Computed values

Task: estimate the SevenNet-0 (machine-learned potential) result for Zn3CoN (P4/mmm) (uniaxial [001] strain of +2%, laterally clamped).
Answer: lowest optical phonon frequency at Γ (imaginary shown as negative) -53.04 cm-1

Task: estimate the r2SCAN result for Heusler HfPd2Sn (Fm-3m) ((001) biaxial strain, ε = -1.6%).
Answer: atomic volume 17.7 Å³ per atom

Task: estimate the PBEsol result for ZrAl3-type Pd3In.
Answer: lowest optical phonon frequency at Γ (imaginary shown as negative) 104.9 cm-1

Task: estimate the r2SCAN result for Ca2CdO3 (P-3m1).
Answer: formation energy from the elements -2.60 eV per atom

Q: What does HSE06 give for Cs2Na2HgAs2 (R-3m)?
A: The formation energy from the elements is -0.43 eV per atom.

Task: estimate the PBEsol result for Sr4BiTe2Br (I4/mmm) (remark: doubtful).
Answer: low-frequency dielectric constant 13.8

Task: estimate the r2SCAN result for half-Heusler TiPtGe ((110) biaxial strain, ε = -1.5%).
Answer: density 10.14 g/cm³, mean nearest-neighbour distance 2.547 Å, d_min(Pt–first shell) 2.546 Å, maximum distance from Pt to its first-shell neighbors 2.575 Å and relative change in the (110) interplanar spacing 1.272 %

Task: estimate the HSE06 result for AgZn4 (C2/m).
Answer: atomic volume 15.5 Å³ per atom

Q: What does MS0 give for eta-AuSn4 (Ccce) (+1.6% uniaxial strain along [001], other dimensions held)?
A: The DOS within ~0.2 eV of E_F is 0.430 states/eV per atom.

Task: estimate the r2SCAN result for SnGeSi2O8 (C2/m).
Answer: atomic volume 9.2 Å³ per atom

Q: What does HISS+SOC give for BeIn2SnAs2P2 (C2) (at 2 GPa)?
A: The calculated band gap is 1.73 eV.

Task: estimate the RPA@r²SCAN result for MoRu (Pmmn) (remark: doubtful: it includes the strain energy of another functional's geometry).
Answer: formation energy from the elements 0.12 eV per atom

As measured, CdTe (F-43m) has a volume of 34.01 Å³/atom (diffraction).
Task: estimate the PET-OMat-S (machine-learned potential) result for zinc-blende CdTe (F-43m).
Answer: atomic volume 36.4 Å³ per atom

Measurements on AgGaSe2 (chalcopyrite, I-42d) find a density of 5.84 g/cm³ (X-ray).
Q: What does r2SCAN give for silver gallium diselenide (R-3m)?
A: The density is 6.856 g/cm³, the mean nearest-neighbour distance is 2.680 Å, the a is 3.774 Å, the c is 19.77 Å and the average Ga-site bond length (6 nearest neighbors) is 2.624 Å.

Q: What does rVV10 give for Hf3S4Te2 (C2/m)?
A: The d_min(Hf–first shell) is 2.516 Å and the maximum distance from Hf to its first-shell neighbors is 2.886 Å.

Q: What does HSE06 give for SrCa3Zn2 (P4mm)?
A: The atomic volume is 32.9 Å³ per atom.

Q: What does HSE06 give for Ba3Ti2Te6 (I4/mmm)?
A: The calculated band gap is 0.00 eV.

Q: What does r2SCAN give for ordered Si0.5Ge0.5 (Iba2)?
A: The density is 4.268 g/cm³, the mean nearest-neighbour distance is 2.368 Å, the a is 6.789 Å, the b is 6.797 Å, the c is 6.794 Å and the average bond length from Si to its 4 closest atoms is 2.414 Å.

Q: What does r²SCAN+D3(BJ) give for wurtzite boron phosphide (P63mc) ((10-10) biaxial strain, ε = +1.5%)?
A: The E_strained − E_unstrained is 7.269 meV per atom and the direction-averaged in-plane stress σ_ip (positive for tension) is 6.746 GPa.

Task: estimate the r²SCAN+D3(BJ)-ATM result for CsYS2O8 (P-3m1).
Answer: conduction-band effective mass 0.87 mₑ

Task: estimate the PBEsol result for ZnInAlSe4 (I-4).
Answer: atomic volume 25.2 Å³ per atom

Task: estimate the GW (G0W0@HSE06) result for InSeH (P1).
Answer: calculated band gap 2.66 eV

Task: estimate the PBEsol result for Ta5ZrCN2 (P3m1).
Answer: room-temperature resistivity 19.7 uOhm cm

Task: estimate the MS-B86bl result for NbPt3 (I4/mmm) (remark: doubtful: it includes the strain energy of another functional's geometry).
Answer: formation energy from the elements -0.72 eV per atom